DFT results

[r2SCAN] SrO (space group P6_3/mmc, hexagonal), (11-20) plane strained biaxially by -2%: volume = 16.6 Å³ per atom [measured: unstrained SrO (Fm-3m): volume = 17.18 Å³/atom (diffraction)]
[HSE06] chalcopyrite ZnSiAs2 (space group I-42d): volume = 21.6 Å³ per atom
[PET-OMat-S (machine-learned potential)] epsilon-Ti2N (space group P42/mnm), -4.5% uniaxial strain along [001]: volume = 12.1 Å³ per atom [measured: unstrained Ti2N (P42/mnm): volume = 12.37 Å³/atom (diffraction)]
[rVV10] C4H8N3O4P (space group P1, triclinic): volume = 9.3 Å³ per atom [measured: volume = 9.61 Å³/atom (293 K, diffraction)]
[LDA] Al2InAs3 (space group Imm2, orthorhombic): volume = 23.9 Å³ per atom
[PBEsol] CoFeMn2O4 (space group I-4, tetragonal) (remark: not the ground state): volume = 11.6 Å³ per atom
[LDA] TiMnCoGa (space group F-43m): volume = 11.8 Å³ per atom
[PET-OMat-S+D3(BJ) (machine-learned potential)] C6H2Br2N2O (space group P2_12_12_1, orthorhombic) (remark: doubtful: it relaxed to a cell whose proportions differ from the given one's by over 8%): volume = 14.2 Å³ per atom [measured: volume = 13.87 Å³/atom (200 K, diffraction)]
[PBEsol] SiC (space group P3m1, trigonal): volume = 10.3 Å³ per atom [measured: SiC (24-layer polytype, R3m): volume = 10.37 Å³/atom (diffraction)]
[PBEsol] Ag2InGaO4 (space group P-3m1): volume = 13.3 Å³ per atom
[PBEsol] AsNiO3 (space group Pnma) (remark: not the ground state; doubtful): volume = 9.9 Å³ per atom
[PET-OMat-S (machine-learned potential)] Cu2Ni5Ru (space group P-6m2, hexagonal): volume = 11.6 Å³ per atom